ZrGeSi2O8 [P3m1, trigonal] by r2SCAN meta-GGA -> lattice constant a 5.469 Å, unit-cell edge length c 9.582 Å, theoretical density 2.328 g/cc, avg. NN distance r_NN 1.673 Å
cubic scandium nitride by PET-MAD-S 1.6 (machine-learned potential) -> bulk elastic modulus 202 GPa [experiment: bulk modulus 221 GPa (powder, synchrotron XRD in a diamond anvil cell to 53.9 GPa)]